(100) orthorhombic In<sub>4</sub>TlI<sub>5</sub> surface [Immm], film thickness 7.2 Å by HSE06 hybrid DFT → calculated smallest direct gap 1.830 eV
Cu2ZrS3 [P21/m] by BEEF-vdW → calculated smallest direct gap 0.750 eV
(100) orthorhombic Al<sub>2</sub>PAs surface [Pca2<sub>1</sub>], film thickness 13.6 Å by sX-LDA → calculated smallest direct gap 1.714 eV
SrSn2Te3 [P-3m1], (11-20) surface, 11.3 Å film by HISS → calculated smallest direct gap 0.904 eV
(010) orthorhombic SnSiO<sub>4</sub> surface [Cmmm], film thickness 12.9 Å by HSE06@PBE → calculated smallest direct gap 3.483 eV
SrSiAs2 [I-42d] by r2SCAN-L → calculated smallest direct gap 1.351 eV
monoclinic ZnCdMg<sub>2</sub>S<sub>4</sub> [Cm] by HSEsol → calculated smallest direct gap 3.135 eV
(100) orthorhombic Al<sub>2</sub>Ga<sub>3</sub>P<sub>5</sub> surface [Imm2], film thickness 7.7 Å by HSE06 hybrid DFT → calculated smallest direct gap 2.057 eV
(100) orthorhombic Sr<sub>3</sub>SeTe<sub>2</sub> surface [Immm], film thickness 9.1 Å by HSE06 hybrid DFT → calculated smallest direct gap 2.597 eV
(010) monoclinic PbLi<sub>2</sub>GeS<sub>3</sub>Se surface [Cm], film thickness 9.2 Å by DFT-LDA → calculated smallest direct gap 2.040 eV
Pb4SnSe4Te [R-3m] by vdW-DF2 → calculated smallest direct gap 0.350 eV; vs observed: Pb4SnSe4Te (alloy, Fm-3m): band gap 0.14 eV (300 K, handbook value)
(10-10) trigonal SnCa<sub>2</sub>Te<sub>3</sub> surface [P-3m1], film thickness 11.6 Å by HISS → calculated smallest direct gap 1.390 eV
(11-20) trigonal AgCsTeCl<sub>6</sub> surface [P312], film thickness 10.4 Å by HSE06 hybrid DFT → calculated smallest direct gap 2.871 eV
monoclinic Ga<sub>3</sub>InTe<sub>2</sub>Se<sub>2</sub> [Cm] by r2SCAN+D3(BJ) → calculated smallest direct gap 0.576 eV
(110) orthorhombic SrO<sub>2</sub> surface [Immm], film thickness 9.1 Å by r2SCAN meta-GGA → calculated smallest direct gap 2.929 eV
trigonal HfP<sub>2</sub>O<sub>6</sub>F<sub>2</sub> [P-3m1], free-standing 2D crystal, 2 monolayers by MGGAC → calculated smallest direct gap 5.891 eV
(010) monoclinic Cd<sub>3</sub>Mg<sub>2</sub>S<sub>2</sub>Se<sub>3</sub> surface [Cm], film thickness 6.3 Å by HISS → calculated smallest direct gap 3.404 eV
(010) monoclinic Zn<sub>2</sub>HgSe<sub>3</sub> surface [Cc], film thickness 12.3 Å by DFT-LDA → calculated smallest direct gap 1.147 eV
TlI3 [Pnma], (001) surface, 14.4 Å film by WC → calculated smallest direct gap 1.710 eV
(100) orthorhombic In<sub>5</sub>PAs<sub>2</sub>Sb<sub>2</sub> surface [Imm2], film thickness 8.8 Å by HSE06 hybrid DFT → calculated smallest direct gap 1.468 eV
Ca2AuBi [Fm-3m], (110) surface, 5.3 Å film by HSE12 → calculated smallest direct gap 0.862 eV
orthorhombic Ge<sub>2</sub>SSe [Pmc2<sub>1</sub>], free-standing 2D crystal, 2 monolayers by SCAN → calculated smallest direct gap 1.452 eV; vs observed: bulk Ge2SSe (alloy, Pnma): smallest direct gap 1.38 eV (polarised absorption and photoreflectance)
Nb3TeI7 [P3m1], sheet, 3 layers by HSE06+D3(BJ) (remark: doubtful: the gap is so narrow that the bands may be crossed or inverted) → calculated smallest direct gap 0.105 eV
CuScSe<sub>2</sub>, thin (110)-oriented layer, approximately 11 Å thick, indexed in the ordered unit cell, with Te on the outermost Se sites by HSEsol → calculated smallest direct gap 1.794 eV